Computed values

With PBEsol+U, we obtain for paramontroseite VO2 [Pnma] (+1.2% biaxial strain in the (010) plane) a density of states N(E) averaged over approximately E<sub>F</sub> ± 0.4 eV of 0.112 states/eV per atom, a spin polarisation of the electronic states near the Fermi level of 99.97 % and a largest local magnetic moment (spin contribution) of 1.087 μ_B.
Calculations on Ni<sub>4</sub>Pt [I4/m, tetragonal] with r2SCAN+rVV10 yield a density of states N(E) averaged over approximately E<sub>F</sub> ± 0.4 eV of 1.152 states/eV per atom, a spin polarisation of the electronic states near the Fermi level of -71.92 % and a largest local magnetic moment (spin contribution) of 0.784 μ_B.
With GGA-PBEsol, we obtain for CSi<sub>3</sub>W<sub>4</sub> [Fmm2, orthorhombic] a density of states N(E) averaged over approximately E<sub>F</sub> ± 0.4 eV of 0.355 states/eV per atom, a G<sub>VRH</sub> of 109.3 GPa, a VRH-averaged elastic modulus E of 285.9 GPa, an ω<sub>max</sub>(Γ) of the simulation cell of 500.9 cm⁻¹, an E<sub>mix</sub> (ref. WC and WSi, both P-6m2) of 264.6 meV atom⁻¹ and a ν<sub>H</sub> of 0.307.
With r2SCAN+rVV10, we obtain for manganese diphosphide [P6/mmm, hexagonal] (remark: not the ground state) a density of states N(E) averaged over approximately E<sub>F</sub> ± 0.4 eV of 0.586 states/eV per atom and a largest local magnetic moment (spin contribution) of 4.139 μ_B.
Calculations on Pd<sub>4</sub>PtTa [P2/m, monoclinic] with HSE yield a density of states N(E) averaged over approximately E<sub>F</sub> ± 0.4 eV of 0.382 states/eV per atom.
Calculations on Ta5WCN5 [P3m1] with rev-vdW-DF2 yield a density of states N(E) averaged over approximately E<sub>F</sub> ± 0.4 eV of 0.225 states/eV per atom.
Calculations on AsGe<sub>2</sub>PRu<sub>4</sub>Y<sub>2</sub> [Amm2, orthorhombic] with WC yield a density of states N(E) averaged over approximately E<sub>F</sub> ± 0.4 eV of 0.404 states/eV per atom.
With r²SCAN, we obtain for Au<sub>2</sub>InMgZr<sub>8</sub> [I4/mmm, tetragonal] a density of states N(E) averaged over approximately E<sub>F</sub> ± 0.4 eV of 0.782 states/eV per atom.
Calculations on W3TiV2C6 [P3m1] with DFT-LDA yield a density of states N(E) averaged over approximately E<sub>F</sub> ± 0.4 eV of 0.494 states/eV per atom.
With DFT-LDA, we obtain for Mn2B [I4/mcm] a density of states N(E) averaged over approximately E<sub>F</sub> ± 0.4 eV of 0.987 states/eV per atom.
With vdW-DF3-opt1, we obtain for MoNb<sub>2</sub>W [Ama2, orthorhombic] a density of states N(E) averaged over approximately E<sub>F</sub> ± 0.4 eV of 0.989 states/eV per atom.
Calculations on Ta2Al3Sn [Fmmm] with HSE yield a density of states N(E) averaged over approximately E<sub>F</sub> ± 0.4 eV of 0.256 states/eV per atom and an ω<sub>max</sub>(Γ) of the simulation cell of 368.3 cm⁻¹.
With DFT-LDA, we obtain for GdMg<sub>10</sub>Y [C2/m, monoclinic] a density of states N(E) averaged over approximately E<sub>F</sub> ± 0.4 eV of 0.973 states/eV per atom, a spin polarisation of the electronic states near the Fermi level of -34.53 % and a largest local magnetic moment (spin contribution) of 7.093 μ_B.
With r²SCAN, we obtain for In4Al3N6As [R3m] a density of states N(E) averaged over approximately E<sub>F</sub> ± 0.4 eV of 0.044 states/eV per atom.
Calculations on Hf2ZrPd3Zn6 [Imm2] with HSE yield a density of states N(E) averaged over approximately E<sub>F</sub> ± 0.4 eV of 0.345 states/eV per atom.
With r²SCAN, we obtain for Al<sub>2</sub>As<sub>2</sub>GaN [Imm2, orthorhombic] a density of states N(E) averaged over approximately E<sub>F</sub> ± 0.4 eV of 0.025 states/eV per atom.
Calculations on AlSnTa [Imma, orthorhombic] with r²SCAN yield a density of states N(E) averaged over approximately E<sub>F</sub> ± 0.4 eV of 0.412 states/eV per atom and an ω<sub>max</sub>(Γ) of the simulation cell of 317.2 cm⁻¹.
With BEEF-vdW, we obtain for Ag<sub>2</sub>GaSiY [Cmcm, orthorhombic] a density of states N(E) averaged over approximately E<sub>F</sub> ± 0.4 eV of 0.358 states/eV per atom and an E<sub>mix</sub> (ref. YAg<sub>2</sub>Si<sub>2</sub> and YAg<sub>2</sub>Ga<sub>2</sub>, both I4/mmm) of -1.872 meV atom⁻¹.
With r²SCAN, we obtain for Ca<sub>4</sub>GaInIr<sub>2</sub>N<sub>2</sub> [I4/mmm, tetragonal] a density of states N(E) averaged over approximately E<sub>F</sub> ± 0.4 eV of 0.440 states/eV per atom and an ω<sub>max</sub>(Γ) of the simulation cell of 851.2 cm⁻¹.
With rev-vdW-DF2+SOC, we obtain for theta-manganese mononitride (+1.6% biaxial strain in the (001) plane) a density of states N(E) averaged over approximately E<sub>F</sub> ± 0.4 eV of 0.465 states/eV per atom, a largest local magnetic moment (spin contribution) of 3.168 μ_B and a maximum on-site orbital magnetic moment (absolute value) of 0.003 μ_B. In the lab, unstrained MnN (theta-MnN, tetragonally distorted NaCl type, I4/mmm) shows an ordered moment of 3.3 μB (for Mn, 300 K, neutron powder diffraction).
With LAK, we obtain for CuPt<sub>4</sub> [I4/m, tetragonal] a density of states N(E) averaged over approximately E<sub>F</sub> ± 0.4 eV of 1.021 states/eV per atom.
Calculations on CaGa<sub>2</sub>PtSn [Fmm2, orthorhombic] with WC yield a density of states N(E) averaged over approximately E<sub>F</sub> ± 0.4 eV of 0.360 states/eV per atom.
Calculations on Ag<sub>2</sub>V<sub>3</sub> [Fmmm, orthorhombic] with DFT-LDA yield a density of states N(E) averaged over approximately E<sub>F</sub> ± 0.4 eV of 0.838 states/eV per atom.
Calculations on HfS<sub>2</sub>Se<sub>2</sub>Ta [P2/m, monoclinic] with DFT-LDA yield a density of states N(E) averaged over approximately E<sub>F</sub> ± 0.4 eV of 0.396 states/eV per atom.
Calculations on AsNb<sub>8</sub>P<sub>7</sub> [Cmm2, orthorhombic] (at 6 GPa) with rev-vdW-DF2 yield a density of states N(E) averaged over approximately E<sub>F</sub> ± 0.4 eV of 0.256 states/eV per atom.
With OFR2, we obtain for WZr4TiN6 [P4mm] a density of states N(E) averaged over approximately E<sub>F</sub> ± 0.4 eV of 0.442 states/eV per atom.
With DFT-LDA, we obtain for HfIn<sub>3</sub>Ti<sub>6</sub>V<sub>2</sub> [Cmmm, orthorhombic] a density of states N(E) averaged over approximately E<sub>F</sub> ± 0.4 eV of 1.252 states/eV per atom.
Calculations on Bi<sub>5</sub>Ga<sub>5</sub>InP [Pmm2, orthorhombic] with DFT-LDA yield a density of states N(E) averaged over approximately E<sub>F</sub> ± 0.4 eV of 0.156 states/eV per atom.
With GGA-PBEsol, we obtain for In3SeS [P2/m] a density of states N(E) averaged over approximately E<sub>F</sub> ± 0.4 eV of 0.260 states/eV per atom, an ω<sub>max</sub>(Γ) of the simulation cell of 198.9 cm⁻¹ and an E<sub>mix</sub> (ref. In<sub>3</sub>Se<sub>2</sub> and In<sub>3</sub>S<sub>2</sub>, both R-3m) of 4.634 meV atom⁻¹.
Calculations on Fe<sub>3</sub>MnNi<sub>2</sub>Pt<sub>6</sub> [C2/m, monoclinic] with HSE (remark: not the ground state) yield a density of states N(E) averaged over approximately E<sub>F</sub> ± 0.4 eV of 0.320 states/eV per atom, a spin polarisation of the electronic states near the Fermi level of -36.97 %, a largest local magnetic moment (spin contribution) of 4.314 μ_B and an E<sub>mix</sub> (ref. FePt<sub>2</sub>Ni and FePt<sub>2</sub>Mn, both Cmmm) of 0.516 meV atom⁻¹.
With rev-vdW-DF2, we obtain for VW [Pm-3m, cubic] (1 + 1 superlattice) a density of states N(E) averaged over approximately E<sub>F</sub> ± 0.4 eV of 0.889 states/eV per atom, a free-carrier plasma energy averaged over all directions of 7.787 eV and a ρ<sub>0λ</sub> averaged over transport directions of 6.058 10⁻¹⁶ Ω m².
Calculations on orthorhombic NiSiTi with DFT-LDA yield a density of states N(E) averaged over approximately E<sub>F</sub> ± 0.4 eV of 0.512 states/eV per atom.